Simulation summary

crystal & space group & case & experimental value & method & remark & result \\
\hline
SiC & Cm, No. 8 & - & SiC (51-layer polytype, R3m): volume = 10.34 Å³/atom (diffraction) & PET-MAD-S 1.6 (machine-learned potential) & - & cell volume per atom 11 Å^3/atom \\
ScVTe4 & P-6m2 & - & - & PBE+D3(BJ) & - & ΔEf -0.5 eV atom⁻¹ \\
GaAlSb2 & P-4m2 & - & - & GW (G0W0 from PBEsol) & - & calculated energy band gap 1.0 eV \\
ZrWO₅ & Pmm2, No. 25 & - & - & PET-OMat-S (machine-learned potential) & without LO-TO splitting & highest-frequency Γ mode without LO–TO splitting 873 cm⁻¹ \\
HfZrO4 & P21 & +1.6% biaxial strain in the (100) plane & - & PBE & - & cell volume per atom 12 Å^3/atom \\
AlVC₂ & P3m1, No. 156 & (0001) in-plane biaxial strain of +2%, no out-of-plane cell relaxation & - & PBE & - & calculated energy band gap 0.0 eV \\
Li₄NbFe₃O₈ & C2/m, No. 12 & - & - & r2SCAN & - & net magnetic moment μ 0.2 μB/atom \\
Mg₄SSeTe₂ & Imm2, No. 44 & - & - & PBE & doubtful & hole conductivity effective mass (directional harmonic mean) 0.579 m_0 \\